We ran r2SCAN+rVV10 on Y(Ba) in BaCrS2 (P4/nmm, tetragonal) (1 in 8) and found that its calculated widest gap in the density of states around E_F is 0.395 eV and its calculated energy of the lowest unoccupied state relative to the highest occupied state is 0.000 eV.
We ran r2SCAN0 on Te(Br) in Cs2GeCl5Br (I4mm, tetragonal) (1 in 4) (remark: doubtful) and found that its calculated widest gap in the density of states around E_F is 2.314 eV.
We ran r²SCAN on Sc(Li) in ferroelectric LiTaO3 (R3c, rhombohedral) (1 in 8) (remark: doubtful: the moment doesn't fit the electron count, so bands are partly filled on this k-mesh) and found that its calculated widest gap in the density of states around E_F is 3.965 eV and its calculated energy of the lowest unoccupied state relative to the highest occupied state is 0.000 eV. Measurements on undoped LiTaO3 (R3c) find a band gap of 4.8 eV (powder, UV-vis diffuse reflectance).
When MgCd2HgS4 (I-42m) is calculated with vdW-DF3-opt1, the calculated widest gap in the density of states around E_F is 1.010 eV and the calculated energy of the lowest unoccupied state relative to the highest occupied state is 1.010 eV.
We ran HISS on F substituting for O (site 2 of 2) in In2CrAlO6 (R3) (8.33% F) (remark: doubtful) and found that its calculated widest gap in the density of states around E_F is 2.438 eV.
When N substituting for P in InGa3P2As2 (P-4m2) (1 in 8) is calculated with r2SCAN+SOC, the calculated widest gap in the density of states around E_F is 0.417 eV and the calculated energy of the lowest unoccupied state relative to the highest occupied state is 0.417 eV.
We ran GAM on stannite Cu2HgGeS4 (I-42m) and found that its calculated widest gap in the density of states around E_F is 0.495 eV and its calculated energy of the lowest unoccupied state relative to the highest occupied state is 0.495 eV. When Cu2HgGeS4 (high-temperature orthorhombic, Pmn21) is measured, the band gap is 1.6 eV.
We ran MVS on V(Te)^{×} (next to 3 Pb and 3 Sn) in Pb4SnSTe4 (C2/m, monoclinic) (30-atom cell) and found that its calculated widest gap in the density of states around E_F is 0.491 eV and its calculated energy of the lowest unoccupied state relative to the highest occupied state is 0.491 eV.
We ran DD-RSH-CAM on rocksalt BaO and found that its calculated widest gap in the density of states around E_F is 4.585 eV and its calculated energy of the lowest unoccupied state relative to the highest occupied state is 4.585 eV. When it is measured, the band gap is 3.9 eV.
We ran EV93 on Ga(Tl) in TlIn5S6 (P21/m, monoclinic) (1 in 4) and found that its calculated widest gap in the density of states around E_F is 1.371 eV and its calculated energy of the lowest unoccupied state relative to the highest occupied state is 1.371 eV.
We ran r²SCAN on K(i)^{×} in K2NaAg3C6N6 (P-31m, trigonal) (54-atom cell) and found that its calculated widest gap in the density of states around E_F is 2.808 eV and its calculated energy of the lowest unoccupied state relative to the highest occupied state is 0.000 eV.
We ran HSE on Co(i)^{×} in Na5Co2S4Br (I4mm, tetragonal) (36-atom cell) (remark: doubtful) and found that its calculated widest gap in the density of states around E_F is 1.599 eV, its calculated energy of the lowest unoccupied state relative to the highest occupied state is 1.599 eV, its net spin magnetisation per cell is 1 μB and its largest local magnetic moment (spin contribution) is 2.433 μB.
When rocksalt GaN (Fm-3m, cubic) is calculated with DD-RSH-CAM, the calculated widest gap in the density of states around E_F is 2.396 eV and the calculated energy of the lowest unoccupied state relative to the highest occupied state is 2.396 eV. Measurements on GaN (hexagonal) find a band gap of 3.4 eV (298 K, direct, approximate).
When Li4TeO5 (P-1, triclinic) is calculated with r²SCAN, the calculated widest gap in the density of states around E_F is 3.754 eV and the calculated energy of the lowest unoccupied state relative to the highest occupied state is 3.754 eV.
When Hf3ZrS7Se (P3m1, trigonal) is calculated with DD-RSH-CAM, the calculated widest gap in the density of states around E_F is 1.476 eV and the calculated energy of the lowest unoccupied state relative to the highest occupied state is 1.476 eV.
We ran HSE12 on a neutral Te vacancy (next to 2 Hg and 2 Zn) in Hg3Zn3Se4Te2 (Cm) (36-atom cell) and found that its calculated widest gap in the density of states around E_F is 1.929 eV and its calculated energy of the lowest unoccupied state relative to the highest occupied state is 1.929 eV.
When YSc4In3N8 (C2/m, monoclinic) is calculated with HISS, the calculated widest gap in the density of states around E_F is 2.684 eV and the calculated energy of the lowest unoccupied state relative to the highest occupied state is 2.684 eV.
We ran r²SCAN on Si substituting for S (site 2 of 3) in Ag3PS4 (Pmn21) (1 in 16) and found that its calculated widest gap in the density of states around E_F is 0.519 eV and its calculated energy of the lowest unoccupied state relative to the highest occupied state is 0.211 eV. When undoped Ag3PS4 (Pmn21) is measured, the band gap is 2.43 eV (powder, diffuse reflectance).
When V(P)^{×} (4-fold site) in CsCd4P3 (P4/mmm, tetragonal) (32-atom cell) is calculated with DD-RSH-CAM (remark: doubtful), the calculated widest gap in the density of states around E_F is 0.432 eV and the net spin magnetisation per cell is 1 μB.
When S(i)^{×} in Ba3OS2 (P-3m1, trigonal) (24-atom cell) is calculated with evGW0@r2SCAN, the calculated widest gap in the density of states around E_F is 3.410 eV and the calculated energy of the lowest unoccupied state relative to the highest occupied state is 3.410 eV.
When S(In)^{×} (site 2 of 2) in In2Ga2S3Se (R3m, rhombohedral) (32-atom cell) is calculated with HSE06+D3(BJ) (remark: doubtful: a hybrid seldom loses a moment, so this one has probably kept a false state from its start), the calculated widest gap in the density of states around E_F is 1.464 eV, the calculated energy of the lowest unoccupied state relative to the highest occupied state is 0.000 eV, the net spin magnetisation per cell is 0.000 μB and the largest local magnetic moment (spin contribution) is 0.000 μB.
When Mo(Ti) in ilmenite-type ZnTiO3 (R-3, rhombohedral) (1 in 8) is calculated with HSE, the calculated widest gap in the density of states around E_F is 2.340 eV, the calculated energy of the lowest unoccupied state relative to the highest occupied state is 1.707 eV, the net spin magnetisation per cell is 2 μB and the largest local magnetic moment (spin contribution) is 1.613 μB. Measurements on undoped ZnTiO3 (R-3) find a band gap of 3.06 eV.
We ran HSE on Sn(Pb)^{×} (site 2 of 2) in Pb4SnSe5 (C2/m, monoclinic) (30-atom cell) and found that its calculated widest gap in the density of states around E_F is 0.485 eV and its calculated energy of the lowest unoccupied state relative to the highest occupied state is 0.485 eV.
When Br(i)^{×} in WCl3Br (Immm, orthorhombic) (30-atom cell) is calculated with HSE06+D3(BJ) (remark: doubtful), the calculated widest gap in the density of states around E_F is 0.787 eV.